DFT results

Sr₂Cu₃Ge in R3̄m | optB88-vdW | E_form -0.19 eV/atom
ZnZr₂Sn in I4/mmm, fixed MgZr₂Sn cell | HSE06 | calculated energy band gap 0.00 eV
Ga5N3P2 in R3m | PET-MAD-S 1.6 (machine-learned potential) | E_form -0.36 eV/atom
AgAlSe₂ in R3̄m | HSE03 | calculated energy band gap 1.63 eV [expt.: AgAlSe2 (chalcopyrite, I-42d): band gap 2.55 eV]
Sn₂Sc₂Te₅ in P3̄m1 | SOGGA (remark: doubtful: it includes the strain energy of another functional's geometry) | E_form -0.72 eV/atom
Cu₂GaAlO₄ in P6̄m2 | HSE06 | calculated minimum direct band gap 3.861 eV
1T-HfS₂ in P3̄m1, at 2 gigapascals | MN12-SX | calculated energy band gap 1.78 eV [expt.: HfS2 (P-3m1) at ambient pressure: band gap 1.96 eV]
6H-ZnS, at 3 gigapascals | r2SCAN (remark: without LO-TO splitting) | top zone-centre optical mode 356 cm^-1 [expt.: ZnS (F-43m) at ambient pressure: highest zone-centre phonon 277 cm⁻¹ (Raman scattering at room temperature)]
GaAl₂NP₂ in P3m1, (0001)-plane biaxial strain: -0.5% | r2SCANh | calculated energy band gap 0.98 eV
InB₅P₄As₂ in P3m1 | optB88-vdW | V/N 14.9 Å3/atom
TaB₄ in P6₃/mmc | HSE06 (remark: without LO-TO splitting) | top zone-centre optical mode 954 cm^-1
YInGe₂O₇ in C2, (001)-plane biaxial strain: +1% | r2SCAN (remark: without LO-TO splitting) | top zone-centre optical mode 907 cm^-1